First-principles data

HSE06+D3 predicts that CS2 (R-3m) has a theoretical min. direct gap of 4.272 eV, a mh* (harmonic average over directions) of 1.301 m_0, a modulus of rigidity (Hill average) of 1.47 GPa, a VRH Young's modulus of 3.94 GPa, a second-order elastic constant C11 of 5.75 GPa and a second-order elastic constant C12 of 3.89 GPa.

r²SCAN gives PbTa7O9 (P4/mmm) a cell volume per atom of 12.7 Å3/atom.

r²SCAN predicts that Cu2TiS2Te (Imm2) (remark: doubtful) has an average electron effective mass of 2.17 m_0.

HSE gives HfNa2Cs2Te4 (C222, No. 21) a theoretical min. direct gap of 2.919 eV.

r²SCAN predicts that PdAg2O2 (Immm, No. 71) ((010)-plane biaxial strain: +2%, cell clamped out of plane) has a minimum optical phonon frequency ω_min at the Γ point (imaginary modes negative) of 34.44 cm⁻¹.

r²SCAN gives La4Ti3O12 (R-3) (+1.6% biaxial strain in the (0001) plane) a mh* (harmonic average over directions) of 1.237 m_0, a strain-induced change in total energy of 6.377 meV/atom and a mean in-plane stress (negative in compression) of 5.381 GPa.

GGA-PBEsol predicts that Mg7Se5Te2 (R3m, No. 160) (+2% uniaxial strain parallel to [11-20]) has an average electron effective mass of 0.18 m_0.

rSCAN gives Zn4CoY (F-43m, No. 216) (remark: doubtful: the gap is so narrow that the bands may be inverted) an average electron effective mass of 0.78 m_0.

In experiments on KNiCl3 (P63cm), the volume is 23.80 Å³/atom (diffraction). SCAN+rVV10 gives KNiCl3 (Pm-3m) (remark: not the ground state; doubtful) a cell volume per atom of 20.6 Å3/atom.

r²SCAN predicts that Mn2WNb (P4/mmm, No. 123) (P4/mmm chemical order, 33% hetero-pairs) has an electronic DOS in a window of about ±0.4 eV centered on the Fermi energy of 0.778 states/eV per atom and an energy relative to the Fm-3m ordering of 6.035 meV/atom.

revTPSS predicts that TiZr4YGe4 (P4/m, No. 83) has an electronic DOS in a window of about ±0.2 eV centered on the Fermi energy of 0.938 states/eV per atom.

GGA-PBEsol gives AlRuSc2O6 (R-3, No. 148) an electronic DOS in a window of about ±0.2 eV centered on the Fermi energy of 0.573 states/eV per atom, a spin polarization around the Fermi energy of -94.35 % and a highest spin moment of any atom of 0.734 μB.

GGA-PBEsol predicts that SrCaRh2O6 (C2/m) has an electronic DOS in a window of about ±0.4 eV centered on the Fermi energy of 0.511 states/eV per atom, a spin polarization around the Fermi energy of -12.83 % and a highest spin moment of any atom of 0.431 μB.

HSE06+D3 predicts that CFN (Pmmn, No. 59) (under an applied pressure of 1.5 GPa) has a minimum optical phonon frequency ω_min at the Γ point (imaginary modes negative) of 44.44 cm⁻¹.

GGA-PBEsol gives Au2YMg (Amm2, No. 38) a formation energy from the elements of -0.69 eV per atom.

MACE-MPA-0 (machine-learned potential) predicts that A15 PtNb3 has a modulus of rigidity (Hill average) of 90.79 GPa, a VRH Young's modulus of 236.7 GPa, a second-order elastic constant C11 of 351.3 GPa, a second-order elastic constant C12 of 125.8 GPa, a second-order elastic constant C44 of 78.51 GPa and a ν_VRH of 0.304.